DFT results

Sc$_{2}$GaAl$_{3}$ in No. 166 was studied in HSE03, where its volume equals 18 Å³ per atom. Within DFT-PBEsol, Ni$_{8}$Al in No. 139 (on the lattice of Cr8Al) is found to have a net magnetic moment of 0.2 μB per atom. Ta3Ni in Pm-3n (on the lattice of Ta3Ru) was studied in PBEsol+DMFT, where its largest lasting moment of a d shell in the paramagnet equals 0.061 μB, its largest instantaneous moment of a d shell equals 1.093 μB and its mass enhancement of the quasiparticles equals 1.080. Within DFT (r2SCAN), Pb$_{3}$ZrTi$_{2}$O$_{9}$ in No. 65 (at 6 GPa) is found to have a volume of 13 Å³ per atom. Sb2AsS2 in C2/m (+1.5% biaxial strain in the (100) plane) was studied in rVV10, where its energy relative to the unstrained cell equals 2.523 meV/atom and its mean in-plane stress, positive in tension equals 1.035 GPa. Pd$_{3}$Te$_{8}$ in No. 148 (at 2 GPa) was studied in MS0, where its volume equals 24 Å³ per atom. NbCo$_{4}$Pt in No. 216 was studied in PBEsol+DMFT, where its largest lasting moment of a d shell in the paramagnet equals 0.569 μB, its largest instantaneous moment of a d shell equals 1.741 μB and its mass enhancement of the quasiparticles equals 1.782. Cd$_{2}$Hg$_{2}$STe$_{3}$ in No. 156 (-0.5% biaxial strain in the (0001) plane) was studied in r²SCAN+D4+SOC, where its volume equals 32 Å³ per atom. Within r²SCAN+SOC, TaMo$_{6}$ in No. 139 (remark: doubtful: it includes the strain energy of another functional's geometry) is found to have a formation energy of -0.1 eV per atom. HgGaCl$_{4}$ in No. 2 was studied in rev-vdW-DF2, where its mean electron effective mass equals 1.35 electron masses. CdSb$_{4}$Te$_{7}$ in No. 164 was studied in r²SCAN+rVV10, where its density equals 6.441 g/cm³, its mean distance to the nearest neighbour equals 3.020 Å, its lattice constant a equals 4.312 Å, its lattice constant c equals 23.90 Å and its mean distance from the Cd site to its 6 nearest neighbours equals 3.013 Å. Within DFT (LDA), W$_{2}$SSe$_{3}$ in No. 156 is found to have a formation energy of -0.7 eV per atom. Within SevenNet-l3i5 (machine-learned potential), MoTlOF2 in P4/mmm is found to have a lowest optical phonon at the zone centre (negative if imaginary) of -50.54 cm⁻¹. TiW$_{3}$S$_{6}$Se$_{2}$ in No. 166 was studied in TASK, where its reflectance at 589 nm equals 29.30 %, its refractive index at 589 nm equals 1.760, its extinction coefficient at 589 nm equals 1.530, its refractive index at 193 nm equals 2.091 and its extinction coefficient at 193 nm equals 1.936. Within DFT-PBEsol, Ce$_{2}$Co$_{2}$PbGeH$_{2}$ in No. 99 is found to have a volume of 15 Å³ per atom. Zr$_{3}$Ti$_{3}$C$_{2}$N$_{4}$ in No. 25 (-1.2% uniaxial strain along [010]) was studied in PET-OMAD-S (machine-learned potential), where its volume equals 11 Å³ per atom. Experimentally, SrSi2 (I41/amd) has a formation enthalpy of -120.9 kJ/mol, or -0.4177 eV/atom (298 K, Knudsen effusion mass spectrometry and weight loss). alpha-ThSi2-type SrSi$_{2}$ was studied in r²SCAN+D3(BJ), where its formation energy equals -0.4 eV per atom. SrAgAsS$_{4}$ in No. 82 was studied in DFT (r2SCAN) (remark: doubtful), where its hole mass (harmonic mean over directions) equals 5.967 m_e. HgZn7S7Se in P3m1 was studied in hybrid DFT (HSE06), where its reflectance at 589 nm equals 18.42 %, its refractive index at 589 nm equals 2.502, its extinction coefficient at 589 nm equals 0.053, its refractive index at 193 nm equals 2.935 and its extinction coefficient at 193 nm equals 1.265. In experiments on PtIn2 (Fm-3m), the volume is 21.48 Å³/atom (diffraction). Within SCAN+rVV10, PtIn2 in I4/mcm is found to have a volume of 20 Å³ per atom. YTiAu$_{6}$ in No. 25 was studied in r²SCAN+SOC, where its density of states within about 0.2 eV of the Fermi level equals 0.480 states/eV per atom. TiSn$_{3}$O$_{8}$ in No. 71 was studied in DD-PBE0, where its calculated smallest direct gap equals 3.985 eV. Within MACE-MPA-0 (machine-learned potential), Mg$_{2}$HfGeO$_{6}$ in No. 146 (R3 order with 100% unlike pairs) is found to have a volume of 11 Å³ per atom. Sr$_{2}$Pd$_{3}$ZnGe$_{4}$ in No. 115 was studied in optB88-vdW, where its density of states within about 0.2 eV of the Fermi level equals 0.476 states/eV per atom. Within hybrid DFT (HSE06), InGa$_{3}$Sb$_{2}$As$_{2}$ in No. 156 is found to have a calculated band gap of 0.0 eV. Within AM05, Rh$_{2}$AgCu$_{3}$ in No. 123 is found to have a calculated band gap of 0.0 eV. Within MACE-MPA-0 (machine-learned potential), Pb5S2SeTe2 in I4mm (+1.6% biaxial strain in the (110) plane) is found to have a volume of 33 Å³ per atom. Within hybrid DFT (HSE06), Sc$_{3}$InGa$_{2}$Al$_{4}$P$_{10}$ in No. 5 is found to have a mean distance from the P site to its 4 nearest neighbours of 2.448 Å. Within SCAN, Rh4Co2In2BC in I4/mmm is found to have a net magnetic moment of 0.3 μB per atom. Co$_{4}$PtRh$_{3}$ in No. 160 was studied in DFT-PBEsol, where its density of states within about 0.2 eV of the Fermi level equals 1.244 states/eV per atom, its spin polarisation near the Fermi level equals -17.11 % and its largest spin moment on one atom equals 1.804 μB. Nb$_{8}$Ti in No. 139 (-1.2% biaxial strain in the (100) plane) was studied in DFT (r2SCAN), where its volume equals 18 Å³ per atom. BaMgAsF in No. 129 was studied in PET-MAD-S 1.6 (machine-learned potential), where its volume equals 23 Å³ per atom.